First-principles data

At the r2SCAN meta-GGA level, ZnHgSSe (space group R3m) shows an atomic volume of 24 Å³ per atom. According to TASK, a neutral vacant Ta site (next to 3 S and 3 Se) in Mo2Ta2S3Se5 (space group P3m1) (36-atom host supercell) has a D(E) averaged from about 0.4 eV below to about 0.4 eV above E_F of 0.267 states/eV per atom. According to r2SCAN meta-GGA, the magnesium zinc sulfide MgZn3S4 (space group P3m1) has a theoretical maximum gap around the Fermi energy of 2.847 eV and a theoretical HOMO-LUMO gap of 2.847 eV. In the lab, Zn0.75Mg0.25S (alloy, P63mc) shows a band gap of 3.95 eV (film, 300 K, optical transmission). At the DFT (PBEsol) level, the scandium manganese rhodium phosphide ScMn3Rh3P4 (space group P-6m2) shows a D(E) averaged from about 0.4 eV below to about 0.4 eV above E_F of 0.628 states/eV per atom, a spin polarization P close to the Fermi level of -9.33 % and a highest spin magnetic moment among all atomic sites of 0.850 Bohr magnetons. At the HSE06 hybrid DFT level, a Hf-on-Y substitution (next to 4 Al and 4 Zn) in Y-Zn-Al compound Y4ZnAl3 (space group P4/mmm) (6.25% Hf substitution) shows a D(E) averaged from about 0.4 eV below to about 0.4 eV above E_F of 0.408 states/eV per atom. According to SevenNet-l3i5 (machine-learned potential), the Mn-Au-Ag compound MnAu2Ag (space group I-4m2) (remark: without LO-TO splitting) has a highest phonon wavenumber at q = 0 (without LO–TO splitting) of 153 cm⁻¹. At the HSE06 hybrid DFT level, the (101) surface of Sc8InS4 (space group I4/m) (6.9 Å film) shows a theoretical electronic band gap of 0.0 eV. According to r2SCAN+rVV10, Bi4Se7S (space group Cm) (remark: doubtful: it includes the strain energy of another functional's geometry) has a formation energy from the elements of -0.4 eV atom⁻¹. At the TM level, a (010)-oriented surface of tantalum iron germanide TaFeGe (space group Pnma) (7.6 Å thin film) shows a total magnetic moment per atom of 0.4 μB/atom. According to HSE06 hybrid DFT, a (010)-oriented AlCuSTe surface (space group Cc) (4.0 Å thin film) has a theoretical electronic band gap of 3.3 eV. At the rVV10 level, Ca substituting for Li in LiO8 (space group P-1) (1 in 4) (remark: doubtful: a missing or small moment may come from starting with too little spin, or none) shows an a-axis lattice constant of 4.088 angstrom, a b-axis lattice constant of 4.996 angstrom, a length of lattice vector c of 4.992 angstrom, an average bond length at the dopant site (6 nearest neighbors) of 2.362 angstrom and a relative variation of the volume per atom of 6.216 %. At the HISS level, a (010)-oriented surface of indium aluminum phosphide InAl3P4 (space group Cm) (9.8 Å thin film) shows an ionization potential (IP) of 6.4 eV.